Formula & Symmetry & Case & Functional & Remark & Result & expt. \\
\hline
IrPtSn$_{4}$ & P4/mmm, #123 & -1.6% (001) biaxial strain & SG4 & without LO-TO splitting & top optical phonon 188 cm⁻¹ & - \\
SrCaNCl & P$\bar{3}$m1, #164 & - & r²SCAN & - & mean electron mass 0.76 electron masses & - \\
Sr$_{4}$SSe$_{3}$ & Pmmm, #47 & - & PET-MAD-S 1.6+D3(BJ) (machine-learned potential) & - & bulk modulus 48 GPa & - \\
MgVO$_{2}$ & C2/m, #12 & -1% [100] uniaxial strain & HSE & - & highest zone-centre vibration of the computed cell 581.7 cm⁻¹; largest spin moment on one atom 2.336 μB; energy relative to the unstrained cell 0.809 meV/atom; uniaxial stress, positive in tension -2.692 GPa & - \\
scheelite-type scandium vanadate & - & -2% (110) biaxial strain & HSE & - & computed band gap 3.67 eV & unstrained ScVO4 (I41/amd): optical gap = 3.49 eV (77 K, lowest band of the luminescence excitation spectrum) \\
MgScTiCSn & Pmmm, #47 & +2.25% [010] uniaxial strain & HSE03 & without LO-TO splitting & top optical phonon 590 cm⁻¹ & - \\
orthorhombic tungsten diphosphide & - & -1% (001) biaxial strain & MS-B86bl & - & density of states within about 0.2 eV of the Fermi level 0.167 states/eV per atom; energy relative to the unstrained cell 3.985 meV/atom; mean in-plane stress, positive in tension -4.354 GPa & - \\
hexagonal Ga2S3 & P61 & +1% biaxial strain in the (0001) plane & DD-r2SCANH & - & computed band gap 3.51 eV & unstrained Ga2S3 (Cc): band gap = 2.8 eV \\
Ag$_{2}$Ga$_{3}$ & P$\bar{3}$m1, #164 & - & GGA-PBEsol & - & lowest optical phonon at the zone centre (negative if imaginary) 50.75 cm⁻¹ & - \\
Si$_{2}$STe$_{3}$ & Cm, #8 & - & r2SCAN+D3(BJ) & without LO-TO splitting & top optical phonon 522 cm⁻¹ & - \\
Y$_{3}$CoZn$_{2}$ & P4/mmm, #123 & - & r²SCAN & - & density of states within about 0.2 eV of the Fermi level 0.631 states/eV per atom; spin polarisation near the Fermi level -10.75 %; shear modulus (Hill average) 38.99 GPa; Young's modulus (Hill average) 98.14 GPa; elastic constant C11 111.3 GPa; elastic constant C12 43.81 GPa & - \\
Cs2KRbSe2 & P-4m2 & - & r²SCAN & - & energy of formation -1.26 eV per atom & - \\
Ta$_{4}$C$_{3}$Si & Pmm2, #25 & using the Mo$_{4}$C$_{3}$Si cell parameters & rev-vdW-DF2 & - & density of states within about 0.2 eV of the Fermi level 0.638 states/eV per atom & - \\
TiIr$_{3}$ & P6$_{3}$/mmc, #194 & - & MACE-MPA-0 (machine-learned potential) & - & energy of formation -0.67 eV per atom & - \\
Ba$_{3}$SrHf$_{2}$S$_{8}$ & C2, #5 & - & PET-OMat-S (machine-learned potential) & - & shear modulus (Hill average) 10.87 GPa; Young's modulus (Hill average) 28.86 GPa; Poisson's ratio (Hill average) 0.328; longitudinal speed of sound in a polycrystal 3.159 km/s; transverse speed of sound in a polycrystal 1.599 km/s; elastic Debye temperature 169.8 K & - \\
SrAuCuGe2 & I-4m2 & +2.25% biaxial strain in the (001) plane & PET-OMat-S (machine-learned potential) & - & volume 21.0 Å³ per atom & - \\
CaBi2O6 & P-31m & - & GGA-PBEsol & doubtful & static permittivity 12.1 & - \\
NbAl7 & P2/m & - & r²SCAN & - & electrons' mean free path at 300 K 8.028 nm & - \\
PtAg$_{3}$ & Pm$\bar{3}$m, #221 & - & SevenNet-l3i5 (machine-learned potential) & - & lowest optical phonon at the zone centre (negative if imaginary) 113.0 cm⁻¹ & - \\
Rb$_{2}$AsF$_{5}$ & I4mm, #107 & using the Cs$_{2}$AsF$_{5}$ cell parameters & rSCAN & - & computed smallest direct gap 5.361 eV & - \\
barium titanium sulfide & Cmmm, #65 & - & PBEsol+DMFT & - & largest lasting moment of a d shell in the paramagnet 0.000 μB; largest instantaneous moment of a d shell 1.450 μB & - \\
HfTaRh$_{6}$ & P4/mmm, #123 & - & rev-vdW-DF2 & doubtful: it includes the strain energy of another functional's geometry & energy of formation -0.67 eV per atom & - \\
MgNbI$_{4}$ & R$\bar{3}$m, #166 & - & r2SCAN+D3(BJ) & - & density 5.467 g/cm³; mean distance to the nearest neighbour 2.872 Å; lattice constant a 3.945 Å; lattice constant c 42.24 Å; mean distance from the Nb site to its 6 nearest neighbours 2.880 Å & - \\
Rb$_{2}$NaTa$_{3}$O$_{9}$ & P$\bar{3}$m1, #164 & using the K$_{2}$NaTa$_{3}$O$_{9}$ cell parameters & DD-r2SCANH & - & computed band gap 4.21 eV & - \\
SrCu$_{4}$Ag & R3m, #160 & - & r2SCAN+SOC & - & volume 17.0 Å³ per atom & - \\
Cu$_{2}$GeSSe$_{2}$ & Cmc2$_{1}$, #36 & -1.2% (010) biaxial strain & GGA-PBEsol & without LO-TO splitting & top optical phonon 324 cm⁻¹ & - \\
Ca$_{3}$GeF$_{2}$ & Cmcm, #63 & - & GGA-PBEsol & - & volume 21.1 Å³ per atom & - \\
PtAu & R$\bar{3}$m, #166 & - & r²SCAN & - & energy of formation 0.02 eV per atom & - \\
thortveitite-type scandium disilicate & - & +3% (100) biaxial strain & GGA-PBEsol & - & computed band gap 4.17 eV & - \\
CdCu$_{2}$ZnO$_{4}$ & P$\bar{4}$2m, #111 & - & GGA-PBEsol & - & density 6.680 g/cm³; mean distance to the nearest neighbour 1.983 Å; lattice constant a 5.153 Å; lattice constant c 3.454 Å; mean distance from Cd to its 4 nearest neighbours 2.201 Å; mean distance from Cu to its 4 nearest neighbours 1.940 Å & - \\
GeSiC$_{2}$ & R3m, #160 & under 5 GPa pressure & r2SCAN50 & - & computed band gap 3.35 eV & - \\
Pt2AuZn & Pmm2 & - & rSCAN & - & density of states within about 0.2 eV of the Fermi level 0.370 states/eV per atom; mean Fermi velocity 7.067 10⁵ m/s & - \\